Q: What does PET-MAD-S 1.6 (machine-learned potential) give for LaCu<sub>2</sub>B<sub>2</sub>C (I4/mmm)?
A: The volume per atom is 12.3 A^3/atom.

Task: estimate the PET-OMat-S+D3(BJ) (machine-learned potential) result for rutile SnO<sub>2</sub> (P4<sub>2</sub>/mnm) (biaxially strained by -3% in the (110) plane).
Answer: energy relative to the unstrained structure 37.12 meV/atom and average in-plane normal stress (+ tensile, − compressive) -17.09 GPa

Q: What does DFT-r2SCAN give for ordered NaTa<sub>0.5</sub>Nb<sub>2.5</sub>O<sub>8</sub> (P1)?
A: The conduction-band effective mass is 1.51 m_e.

Q: What does DFT (LDA) give for Ti<sub>3</sub>Ir<sub>2</sub>NiZn<sub>3</sub> (P-62m) (in the unit cell of Ti<sub>3</sub>Ir<sub>2</sub>NiAl<sub>3</sub>)?
A: The theoretical band gap E<sub>g</sub> is 0.00 eV.

Task: estimate the MACE-MPA-0 (machine-learned potential) result for Sc<sub>2</sub>GeSe (P6<sub>3</sub>/mmc).
Answer: formation energy -1.24 eV per atom

Q: What does DD-r2SCANH give for ZrSnPtS<sub>6</sub> (P3m1) (sheared by +0.75% between the [1-100] and [0001] axes)?
A: The theoretical band gap E<sub>g</sub> is 1.40 eV.

Task: estimate the DFT-r2SCAN result for WCo8 (I4/mmm).
Answer: magnetic moment 1.39 μB per atom

Q: What does DFT-PBEsol give for wurtzite LiI (remark: without LO-TO splitting)?
A: The highest optical phonon frequency at Γ is 308 cm^-1.
As measured, LiI (Fm-3m) has a highest zone-centre phonon of 144 cm⁻¹ (film, far-infrared transmission).